Computed values

monoclinic lead cadmium sulfide PbCd4S5 (C2/m), (010) surface, 5.8 Å slab / PBE0@PBE (remark: doubtful) / calculated smallest direct gap: 1.347 eV
wurtzite CdTe (P63mc) / PBE0@PBE / calculated smallest direct gap: 2.025 eV [experimental value: CdTe (P63mc): band gap 1.47 eV (film, UV-Vis absorption)]
rhombohedral GaBiCS (R3m), nanosheet, number of layers: 1 / PBE+D3(BJ) / calculated smallest direct gap: 1.662 eV
orthorhombic GaIn2AsSb2 (Imm2), (100) surface, 8.9 Å slab / HSE06+D3(BJ) / calculated smallest direct gap: 1.361 eV
hexagonal strontium gallium nitride Sr3GaN3 (P63/m), (0001) surface, 10.7 Å slab / PBE / calculated smallest direct gap: 0.847 eV
orthorhombic SnSi2Ge3 (Imm2), (010) surface, H-terminated 18.2 Å slab / GLLB-SC / calculated smallest direct gap: 0.875 eV
3R-GaSe, nanosheet, number of layers: 1 / rev-vdW-DF2 / calculated smallest direct gap: 1.992 eV [experimental value: GaSe (R3m): band gap 2.3 eV (film, doped, 3 layers, 77 K, Scanning tunnelling spectroscopy)]
wurtzite InN (P63mc), (10-10) surface, 6.1 Å film / vdW-DF-C09 / calculated smallest direct gap: 0.756 eV [experimental value: bulk InN (wurtzite, P63mc): band gap 0.69 eV (0 K)]